- K2NiBr5 in P4/mmm, no. 123, substitutional chlorine impurity at the bromine site (5-fold site), 1/20 substitution: r2SCAN meta-GGA (remark: doubtful: the cells may differ in a second way, such as a distortion that only some of them made, so their differences needn't come from the stated change) DOS within ~0.4 eV of E_F 0.210 states/eV per atom, near-E_F spin polarization 9.10 %, total magnetic moment per cell 0.494 Bohr magnetons, max. atomic spin moment m_s 1.130 Bohr magnetons
- Sr2AuSb in P4/mmm, no. 123: r2SCAN meta-GGA DOS within ~0.4 eV of E_F 0.282 states/eV per atom
- HfSnS2Te2 in Imma, no. 74, substitutional bismuth impurity at the tellurium site, 1/8 substitution: DFT-LDA DOS within ~0.4 eV of E_F 0.240 states/eV per atom
- RhAg7 in Fm-3m, no. 225, neutral vacant silver site (next to 12 Ag), supercell of 32 atoms: HISS DOS within ~0.4 eV of E_F 0.288 states/eV per atom
- Au6In in P4/mmm, no. 123, substitutional cadmium impurity at the indium site, 1/4 substitution: r2SCAN meta-GGA (remark: doubtful: the k-mesh, or the interpolation on it, may be too coarse) DOS within ~0.4 eV of E_F 0.298 states/eV per atom
- NiAs-type AlP in P63/mmc, Li substituting for Al, 1 in 18: MS-PBEl DOS within ~0.4 eV of E_F 0.283 states/eV per atom
- HfPtNiZn in F-43m, Ti substituting for Hf, 25% Ti: HSE06 hybrid DFT DOS within ~0.4 eV of E_F 0.461 states/eV per atom
- Ti2CF2 in P-3m1: HSE06+D3(BJ) DOS within ~0.4 eV of E_F 0.254 states/eV per atom
- SrPtAl6 in P4/mmm, no. 123: r2SCAN meta-GGA DOS within ~0.4 eV of E_F 0.274 states/eV per atom
- NbRhCoGa in I-4m2, neutral Ga vacancy, 32-atom cell: r2SCAN meta-GGA DOS within ~0.4 eV of E_F 0.441 states/eV per atom
- ScRuPb2O6 in P2_1/c, no. 14, neutral lead-on-scandium antisite, supercell of 40 atoms: DFT-LDA (remark: not the ground state) DOS within ~0.4 eV of E_F 0.514 states/eV per atom, near-E_F spin polarization -1.09 %, total magnetic moment per cell 3.271 Bohr magnetons, max. atomic spin moment m_s 0.688 Bohr magnetons
- Zr3AuC in Cmcm, no. 63, neutral gold-on-zirconium antisite (14-fold site), supercell of 30 atoms: SG4 DOS within ~0.4 eV of E_F 0.715 states/eV per atom
- Sr2CaTaO6 in P2_1/c, no. 14: r2SCAN meta-GGA DOS within ~0.4 eV of E_F 0.985 states/eV per atom
- LaB2C in R-3m, no. 166, neutral vacant lanthanum site (3-fold site), supercell of 48 atoms: DFT (PBEsol) DOS within ~0.4 eV of E_F 0.308 states/eV per atom
- Ti4NbAl5 in Cm, no. 8, substitutional lead impurity at the aluminum site (next to 6 Al, 2 Nb and 4 Ti), 1/15 substitution: HSE06 hybrid DFT DOS within ~0.4 eV of E_F 0.467 states/eV per atom
- Ta4ReMo2Ir in Pmmm, no. 47: DFT (PBEsol) DOS within ~0.4 eV of E_F 0.468 states/eV per atom, shear modulus (VRH average) 125.7 GPa, E_VRH 327.1 GPa, largest normal-mode wavenumber at the simulation cell's Brillouin-zone center 240.4 cm-1, Poisson's ratio from the Hill-averaged bulk and shear moduli 0.302, polycrystalline longitudinal sound velocity 5.146 km s⁻¹
- double perovskite Ca3ReO6, substitutional niobium impurity at the rhenium site, 1/4 substitution: HSE06 hybrid DFT (remark: doubtful: the cell isn't fully relaxed) DOS within ~0.4 eV of E_F 0.062 states/eV per atom, near-E_F spin polarization 99.37 %, total magnetic moment per cell 2 Bohr magnetons, max. atomic spin moment m_s 0.525 Bohr magnetons
- γ-TiAl, substitutional vanadium impurity at the titanium site, 1/16 substitution: DFT (PBEsol) DOS within ~0.4 eV of E_F 0.873 states/eV per atom
- MgScNb2N4 in P2/m, no. 10, substitutional carbon impurity at the nitrogen site (next to 2 Mg, 3 Nb and 1 Sc), 1/16 substitution: AM05 (remark: doubtful: the cells may differ in a second way, such as a distortion that only some of them made, so their differences needn't come from the stated change) DOS within ~0.4 eV of E_F 0.215 states/eV per atom
- Nb7Mo in P4/mmm, no. 123, neutral molybdenum-on-niobium antisite (site 2 of 4), supercell of 32 atoms: r²SCAN+SOC DOS within ~0.4 eV of E_F 1.195 states/eV per atom
- Ti5Si3 in P63/mcm: DFT (PBEsol) DOS within ~0.4 eV of E_F 0.701 states/eV per atom
- Y2Sc2BBr5 in C2/m, no. 12, neutral scandium-on-yttrium antisite, supercell of 30 atoms: HSE06 hybrid DFT DOS within ~0.4 eV of E_F 0.308 states/eV per atom
- Sn3Ge3Si2 in R3m: DFT (PBEsol) DOS within ~0.4 eV of E_F 0.169 states/eV per atom
- D03 Fe3Ge: r²SCAN+rVV10 DOS within ~0.4 eV of E_F 0.773 states/eV per atom, near-E_F spin polarization -49.21 %, max. atomic spin moment m_s 2.684 Bohr magnetons; vs measured: Fe3Ge (Pm-3m): ordered moment = 2.2 μB (for Fe, magnetization and Mossbauer spectroscopy)
- A15 V3Au, substitutional iron impurity at the gold site, 1/8 substitution: r2SCAN meta-GGA DOS within ~0.4 eV of E_F 1.260 states/eV per atom
- Pt16Au2Ag9 in Cm, no. 8, middle dopant pair: r2SCAN meta-GGA DOS within ~0.4 eV of E_F 0.868 states/eV per atom, pair interaction energy (negative = attractive) 0.009 eV
- Ag9Zn2Ga in P4/mmm, neutral Zn-on-Ag antisite (site 4 of 4), 24-atom cell: BEEF-vdW DOS within ~0.4 eV of E_F 0.285 states/eV per atom
- TaGe2 in P3_212, no. 153: optB86b-vdW DOS within ~0.4 eV of E_F 0.323 states/eV per atom
- TaIr2 in I4_1/amd, no. 141: r2SCAN meta-GGA DOS within ~0.4 eV of E_F 0.458 states/eV per atom
- Sc3Zn2Ga in P4/mmm, no. 123: HISS DOS within ~0.4 eV of E_F 0.454 states/eV per atom
- LaSi in Cmcm: DFT-LDA DOS within ~0.4 eV of E_F 0.675 states/eV per atom
- Y3TaPt12 in P4/mmm, no. 123, neutral vacant yttrium site (site 2 of 2), supercell of 32 atoms: r²SCAN-L DOS within ~0.4 eV of E_F 0.622 states/eV per atom